Calculated properties

| compound | symmetry | case | theory | remark | result | observed |
|---|---|---|---|---|---|---|
| TiSiC2 | No. 186 | at a pressure of 8 GPa | GGA-PBE | - | lattice parameter along the a axis 3.199 angstrom; cell length c 10.23 angstrom; theoretical density 3.662 g/cc; average nearest-neighbor distance ⟨dNN⟩ 1.900 angstrom; shortest C nearest-neighbour distance 1.862 angstrom; maximum first-shell bond length around carbon 2.089 angstrom | - |
| layered Li2MnO3 | C2/m | +1.5% uniaxial strain along [100] | GGA-PBEsol | not the ground state | lattice parameter along the a axis 4.967 angstrom; unit-cell parameter b 8.436 angstrom; cell length c 4.985 angstrom; theoretical density 3.951 g/cc; average nearest-neighbor distance ⟨dNN⟩ 1.936 angstrom; shortest O nearest-neighbour distance 1.891 angstrom | Li2MnO3 (monoclinic layered, honeycomb ordered, C2/m): a = 4.928, b = 8.527, c = 5.022 Å (synchrotron powder diffraction, on the paper's own axes); unstrained Li2MnO3 (monoclinic, C2/m): density 3.9 g/cm³ |
| Ba2ZrTiO6 | Pmm2 | - | GGA-PBE | - | lattice parameter along the a axis 4.137 angstrom; unit-cell parameter b 8.173 angstrom; cell length c 4.218 angstrom; theoretical density 5.934 g/cc; average nearest-neighbor distance ⟨dNN⟩ 2.150 angstrom | - |
| WSTe | No. 164 | - | PBE+D3(BJ) | - | lattice parameter along the a axis 3.321 angstrom; cell length c 12.98 angstrom; theoretical density 9.203 g/cc; average nearest-neighbor distance ⟨dNN⟩ 2.523 angstrom | - |
| GeSc2Se2Te2 | No. 44 | biaxially strained by -1% in the (001) plane | DFT-LDA | - | lattice parameter along the a axis 5.481 angstrom; unit-cell parameter b 5.575 angstrom; cell length c 11.04 angstrom; theoretical density 5.665 g/cc; average nearest-neighbor distance ⟨dNN⟩ 2.665 angstrom; shortest Te nearest-neighbour distance 2.746 angstrom | - |
| V3Ba2KO10 | No. 123 | - | PBE+U | - | lattice parameter along the a axis 3.776 angstrom; cell length c 15.75 angstrom | - |
| Zn3Hg2CdO6 | No. 8 | biaxially strained by +1.5% in the (100) plane | GGA-PBEsol | - | lattice parameter along the a axis 18.39 angstrom; unit-cell parameter b 3.400 angstrom; cell length c 5.498 angstrom; theoretical density 7.784 g/cc; average nearest-neighbor distance ⟨dNN⟩ 2.043 angstrom; shortest Cd nearest-neighbour distance 2.163 angstrom | - |
| ZrTiWSi6 | P2 | -0.75% biaxial strain in the (001) plane | r²SCAN | - | lattice parameter along the a axis 4.739 angstrom; unit-cell parameter b 6.539 angstrom; cell length c 4.783 angstrom; theoretical density 6.302 g/cc; average nearest-neighbor distance ⟨dNN⟩ 2.538 angstrom; shortest W nearest-neighbour distance 2.559 angstrom | - |